Crystal, Symmetry, System, observed, Method, Remark, Result
monoclinic Ti3VMo intermetallic, C2/m, (20-1) face, -, r2SCAN meta-GGA, -, E_surf 2.15 J m-2
Sc3Cu4Ga4, Immm, (015) surface, -, r2SCAN meta-GGA, -, work function φ 4.13 eV
orthorhombic BaAg2SiTe4, I222, -, -, r2SCAN meta-GGA, -, volume 32.6 Å³ per atom
monoclinic Y4N2Te2S, C2/m, -, -, r2SCAN meta-GGA, -, volumetric mass density 5.10 g/cm³; signed distance to the hull of all other phases (positive above) 2 meV atom⁻¹; crystal binding energy relative to isolated atoms 5.69 eV per atom
cubic hafnium osmium germanide Hf4Os7Ge6, Im-3m, -, -, r2SCAN meta-GGA, -, volume 15.8 Å³ per atom
monoclinic ReGa31Sb24As8, Cm, -, -, r²SCAN+rVV10, -, volume 26.8 Å³ per atom
LuY7Cr8Te8O48, P-1, (11-1) surface, -, r²SCAN+U, may be polar, E_surf 1.36 J m-2
(114) tetragonal copper mercury selenide CuHgSe2 surface, I-42d, -, -, r²SCAN+rVV10, -, E_surf 0.48 J m-2
tetragonal Pd15PtBi4 intermetallic, P4/mmm, -, -, r2SCAN meta-GGA, -, volumetric mass density 13.00 g/cm³; signed distance to the hull of all other phases (positive above) 15 meV atom⁻¹; crystal binding energy relative to isolated atoms 4.01 eV per atom; electronic DOS g(E_F) 0.37 per eV per atom
tetragonal Tl2PbBi intermetallic, P4/mmm, (001) face, -, r2SCAN meta-GGA, -, E_surf 0.26 J m-2
orthorhombic zirconium molybdenum nitride ZrMoN2, Pnma, -, -, r2SCAN meta-GGA, -, volumetric mass density 8.11 g/cm³; signed distance to the hull of all other phases (positive above) -34 meV atom⁻¹; crystal binding energy relative to isolated atoms 6.50 eV per atom; electronic DOS g(E_F) 0.29 per eV per atom
tetragonal ZrGeO4, I41/a, -, volume = 10.41 Å³/atom (diffraction), r²SCAN+rVV10, -, volume 10.4 Å³ per atom
triclinic Zr20Ru4Sb8H, P1, non-spin-polarized, -, r2SCAN meta-GGA, -, volumetric mass density 7.66 g/cm³; crystal binding energy relative to isolated atoms 5.57 eV per atom; electronic DOS g(E_F) 0.734 per eV per atom
(110) tetragonal zinc gallium sulfide ZnGa2S4 surface, P-42m, -, -, r²SCAN+rVV10, -, E_surf 0.81 J m-2
rhombohedral Zr3Co8Cu intermetallic, R-3m, -, -, r2SCAN meta-GGA, the magnetic order is undecided, largest site-resolved magnetic moment 1.62 μB; J_s 0.00 T; abs(P(E_F)) 0.00 %; energy of the lowest non-ferromagnetic order relative to the ferromagnetic state -1 meV per magnetic atom
Ta2W5Mo5, C2/m, -, -, r2SCAN meta-GGA, -, shear modulus G 133 GPa; E 345 GPa
orthorhombic rubidium gadolinium molybdenum oxide RbGdMo2O8, Pbcn, -, -, r2SCAN meta-GGA, -, lowest antisite pair formation energy 2.93 eV
Y3NiZn3Ge2, P-62m, -, -, r2SCAN meta-GGA, -, volumetric mass density 6.51 g/cm³; signed distance to the hull of all other phases (positive above) -14 meV atom⁻¹; crystal binding energy relative to isolated atoms 3.95 eV per atom; electronic DOS g(E_F) 0.36 per eV per atom
rhombohedral CaSbO3, R3, -, -, r2SCAN meta-GGA, -, volumetric mass density 5.00 g/cm³; signed distance to the hull of all other phases (positive above) 132 meV atom⁻¹; crystal binding energy relative to isolated atoms 4.82 eV per atom
monoclinic yttrium bismuth sulfide Y3BiS6, P21/m, -, -, HSE06 hybrid DFT, -, computed E_gap 2.00 eV
(0001) hexagonal cerium nickel ruthenium boride Ce2Ni3Ru3B4 surface, P6/mmm, sites: 2, -, "RPA, on RPBE's structures", -, RPA adsorption energy of CO -2.67 eV
monoclinic strontium cobalt ruthenium oxide SrCoRuO5, C2/c, -, -, r2SCAN meta-GGA, -, volumetric mass density 5.30 g/cm³; signed distance to the hull of all other phases (positive above) 41 meV atom⁻¹; crystal binding energy relative to isolated atoms 5.12 eV per atom
orthorhombic scandium vanadium oxide ScVO4, Cmcm, -, "ScVO4 (I41/amd): density = 3600 kg/m³, or 3.6 g/cm³", r2SCAN meta-GGA, -, volumetric mass density 3.40 g/cm³; signed distance to the hull of all other phases (positive above) 13 meV atom⁻¹; crystal binding energy relative to isolated atoms 6.47 eV per atom
monoclinic NbSbO5, C2/c, -, -, r2SCAN meta-GGA, -, ΔG_OH* 2.33 eV; η_OER 1.10 V; reaction free energy of the OH* → O* step 2.16 eV; absolute deviation of the OH* → O* reaction free energy from 1.6 eV 0.56 eV
rhombohedral neodymium titanium tin oxide Nd4Ti3SnO14, R-3m, -, -, r2SCAN meta-GGA, 4f moments left out, magnetic moment per atom 0.00 μ_B/atom
β-P4S5, -, -, -, r²SCAN+rVV10, -, magnetic moment per atom 0.00 μ_B/atom
orthorhombic CrAu5 intermetallic, Cmmm, (010) face, -, r2SCAN meta-GGA, -, r²SCAN adsorption energy of H 0.16 eV; r²SCAN adsorption energy of N 2.04 eV; hydrogen adsorption energy minus nitrogen adsorption energy with the r2SCAN meta-GGA functional -1.89 eV
NdIr2, Fd-3m, -, volume = 18.33 Å³/atom (diffraction), DFT (PBEsol), -, volume 18.3 Å³ per atom
alpha-quartz SiO2, P3221, -, bulk modulus = 36.5 GPa (quartz), r2SCAN meta-GGA, -, incompressibility 38 GPa
orthorhombic SiTe, Cmc21, -, -, G₀W₀@r²SCAN (with r²SCAN's spin-orbit coupling added), -, minimum vertical band gap from one-shot GW with spin-orbit coupling 1.35 eV; smallest vertical gap minus band gap by single-shot GW including spin-orbit effects 0.17 eV
orthorhombic HgCd2Te2Se, Cmc21, -, -, r²SCAN+rVV10, -, volumetric mass density 6.45 g/cm³; signed distance to the hull of all other phases (positive above) 35 meV atom⁻¹; crystal binding energy relative to isolated atoms 2.27 eV per atom
rhombohedral thallium bismuth telluride TlBiTe2, R-3m, -, -, HSE06 hybrid DFT, -, computed minimum direct energy gap 0.67 eV